* HgB2CSn (Pmn2_1): rev-vdW-DF2 calculated electronic band gap 0.00 eV
* magnesium metagermanate (R32), +0.8% biaxial strain in the (11-20) plane: HSE06@PBE calculated electronic band gap 4.78 eV [measured: unstrained MgGeO3 (Pbca): optical gap 5.68 eV (polycrystal, 295 K, diffuse reflectance)]
* InGa3Al2As6 (P3m1): HSE06+D3(BJ) calculated electronic band gap 1.11 eV
* SnMgO2 (P4mm): PBE+D3 calculated electronic band gap 1.55 eV
* cobalt aluminide (Pmm2), -2.25% uniaxial strain along [001], other dimensions held: PBE calculated electronic band gap 0.00 eV [measured: unstrained CoAl (Pm-3m): band gap 0 eV (metallic, no gap)]
* romarchite (tin monoxide), -2.25% biaxial strain in the (001) plane: TPSS calculated electronic band gap 0.00 eV [measured: unstrained SnO (P4/nmm): band gap 0.7 eV]
* GaIn3PAs3 (Amm2): vdW-DF-cx calculated electronic band gap 0.00 eV
* Be2Zn2SeSTe2 (P3m1): GLLB-SC calculated electronic band gap 2.15 eV
* Pb2HfTiO6 (Fm-3m), +2% biaxial strain in the (001) plane: r2SCAN calculated electronic band gap 2.67 eV
* rubidium bromide (Pm-3m): HSE06@PBE calculated electronic band gap 5.66 eV [measured: RbBr (Fm-3m): band gap 7.2 eV]
* Ru4PtCu4Al3 (Cm), -2% biaxial strain in the (001) plane: PBE calculated electronic band gap 0.00 eV
* perovskite potassium nickel trifluoride (Pm-3m): HSEsol calculated electronic band gap 6.04 eV [measured: band gap 6.2 eV (cubic perovskite, approximate value)]
* FeTi2CSn (P4/mmm): PBE (remark: not the ground state) calculated electronic band gap 0.00 eV
* InGaAl2As2Sb2 (Fmm2): PBEsol calculated electronic band gap 0.21 eV
* NaAgGa2S4 (C2/m), at 1 GPa: RPBE calculated electronic band gap 1.07 eV
* Ge9Si7 (P3m1): HSE03 (remark: doubtful: the step to a band edge, which was taken from another method's bands, may not hold here) calculated electronic band gap 0.63 eV
* 1T-palladium ditelluride, at 4 GPa: revPBE calculated electronic band gap 0.00 eV [measured: PdTe2 (C6, P-3m1) at ambient pressure: band gap 0 eV (a metal, no gap)]
* zinc-blende SiGe (F-43m): PBE0@PBE calculated electronic band gap 1.70 eV [measured: Si0.5Ge0.5 (alloy, amorphous): optical gap 1.43 eV (film, hydrogenated a-Si,Ge:H, about 50 at.% Ge, magnetron sputtered, Tauc plot)]
* YScInN3 (P3m1), +4.5% shear strain between [11-20] and [1-100]: r2SCAN calculated electronic band gap 1.40 eV
* HfTi3Si3Ge (Pm), +2% uniaxial strain along [001]: PBE calculated electronic band gap 0.00 eV
* La3Ti2N3O4 (I-4m2): LAK calculated electronic band gap 1.60 eV
* cubic barium titanate: GW (G0W0@PBEsol) calculated electronic band gap 3.15 eV [measured: band gap 3.41 eV (thermal gap from high-temperature equilibrium conductivity (above 600 C), conductivity minimum vs PO2)]
* GaInO3 (C2/m): HSE06@PBE calculated electronic band gap 3.07 eV [measured: band gap 3.3 eV (β-Ga2O3 type, approximate)]
* WMoS4 (P-6m2): GW (G0W0@PBE) calculated electronic band gap 1.33 eV [measured: WMoS4 (alloy, P63/mmc): band gap 1.4 eV (photoluminescence at ambient conditions)]